{"compound": "Ti9O2N4(10-12)", "space_group": "P-3c1", "method": "DFT (r2SCAN)", "surface energy [J/m^2]": 2.17}
{"compound": "Na2HgSiTe4", "space_group": "I-42m", "method": "r2SCAN+rVV10", "density ρ [g cm⁻³]": 5.58, "energy relative to the most stable decomposition products [meV/atom]": 26, "crystal binding energy relative to isolated atoms [eV/atom]": 2.75}
{"compound": "PrInO3", "space_group": "P63cm", "method": "derived from HSE06, and from the study of doping limits (r2SCAN, against HSE06's band edges)", "width of the Fermi-level window between the doping limits [eV]": 3.35}
{"compound": "YGa6", "space_group": "P4/nbm", "method": "r2SCAN+rVV10", "magnetization M [μ_B/atom]": 0.00}
{"compound": "K3ScSi2O7", "space_group": "P63/mmc", "method": "hybrid DFT (HSE06)", "calculated smallest direct gap [eV]": 5.27}
{"compound": "CaAgF5", "space_group": "P-1", "method": "DFT (r2SCAN)", "magnetization M [μ_B/atom]": 0.00}
{"compound": "Sr3Lu4O9", "space_group": "R32", "method": "DFT (r2SCAN)", "magnetization M [μ_B/atom]": 0.00}
{"compound": "Cs3AgSe2(01-12)", "space_group": "R-3c", "method": "r2SCAN+rVV10", "remark": "perhaps lowered by a distortion", "surface energy [J/m^2]": 0.29}
{"compound": "Mg24Zn7CrTe32", "space_group": "P-42m", "method": "r2SCAN+rVV10", "density ρ [g cm⁻³]": 4.18, "energy relative to the most stable decomposition products [meV/atom]": 29, "crystal binding energy relative to isolated atoms [eV/atom]": 3.05}
{"compound": "o-lithium manganese(III) oxide", "method": "r2SCAN+U", "formation energy [eV/atom]": -2.17, "observed": "formation enthalpy = -839.4 kJ/mol (powder, 300 K)"}
{"compound": "CrCoP(101)", "space_group": "Pnma", "method": "DFT (r2SCAN)", "surface energy [J/m^2]": 1.84}
{"compound": "CdIn4Sb4Se(11-20)", "space_group": "R3m", "method": "r2SCAN+rVV10", "surface energy [J/m^2]": 0.52}